HISS gives tetragonal CsNaTe (100) (space group P4/nmm) (13.1 Å thick) a calculated smallest direct gap of 2.764 eV. HISS gives trigonal ZrPd2O6 (11-20) (space group P-31m) (10.2 Å thick) a calculated smallest direct gap of 2.604 eV. HISS+SOC predicts that rhombohedral hexalithium uranate (space group R-3m) has a calculated smallest direct gap of 4.738 eV. HSE12s predicts that the (010) surface of orthorhombic BeSiN2 (space group Pna21) (11.5 Å film) has a calculated smallest direct gap of 5.078 eV. r²SCAN gives tetragonal ordered Cd0.2Zn0.8S0.6Se0.4 (100) (space group I-4m2) (7.8 Å thick) a calculated smallest direct gap of 2.097 eV. GGA-PBEsol predicts that tetragonal NbVO5 (100) (space group P4/nmm) (6.8 Å thick) has a calculated smallest direct gap of 2.893 eV. HISS gives trigonal ordered Cs0.5Rb0.5ZnP (11-20) (space group P-3m1) (6.1 Å thick) a calculated smallest direct gap of 1.907 eV. HSE12s predicts that a two-dimensional (2D) nanosheet of monoclinic InGa2TeSe2 (space group Cm) (2-layer slab) has a calculated smallest direct gap of 1.842 eV. HISS gives orthorhombic Ba2PbF6 (001) (space group Immm) (19.2 Å thick) a calculated smallest direct gap of 6.856 eV. r²SCAN gives a (010)-oriented film of calcium magnesium oxide (thickness ~9 Å, Cd replacing the outermost Mg atoms) a calculated smallest direct gap of 3.168 eV. HSE06 gives orthorhombic MgZn2O3 (010) (space group Pmn2_1) (9.6 Å thick) a calculated smallest direct gap of 3.044 eV. Measurements on MgZn2O3 (alloy, P63mc) find a band gap of 3.99 eV (film, optical transmission). HSE06 gives rhombohedral yttrium scandate (space group R-3) a calculated smallest direct gap of 6.348 eV.